Compound; Symmetry; Case; Theory; Remark; ω_max(Γ) [cm^-1]; experiment
rock-salt hafnium carbide; -; -; r2SCAN; without LO-TO splitting; 422; -
antimony trisulfide (Sb2S3); R-3m; -; PET-OMat-S+D3(BJ) (machine-learned potential); without LO-TO splitting; 284; -
ordered W0.5Mo0.5O3; P4/nmm; -; PET-MAD-S 1.6 (machine-learned potential); without LO-TO splitting; 1023; -
In3P2Sb; I-4m2; with the lattice vectors of In3As2Sb; PBEsol; without LO-TO splitting; 275; In3P2Sb (alloy, F-43m): highest zone-centre phonon 295 cm⁻¹ (film, room-temperature Raman scattering)
Na4Mg2SeS3; Fmm2; +1.5% uniaxial strain along [010]; PBEsol; without LO-TO splitting; 325; -
1T-hafnium diselenide; P-3m1; -; PET-OMat-S+D3(BJ) (machine-learned potential); without LO-TO splitting; 221; -
FeCoNi2; Cm; -; MEAM (force field); without LO-TO splitting; 308; -
WC-type niobium nitride; P-6m2; +1% [0001] uniaxial strain; PBE; without LO-TO splitting; 506; -
vanadium disulfide (VS2); P-3m1; +1.2% biaxial strain parallel to (0001); LDA; without LO-TO splitting; 442; unstrained VS2 (P-3m1): highest zone-centre phonon 390 cm⁻¹ (powder, 5 K, far-infrared absorption in a CsI pellet)
delta-tungsten mononitride; P-6m2; +0.8% [1-100] uniaxial strain; SevenNet-0 (machine-learned potential); without LO-TO splitting; 309; -
CdMgBr2I2; Pmm2; -; PBE+D3(BJ); without LO-TO splitting; 312; -
ordered AlSe0.5S0.5; P-6m2; -; rev-vdW-DF2; without LO-TO splitting; 476; -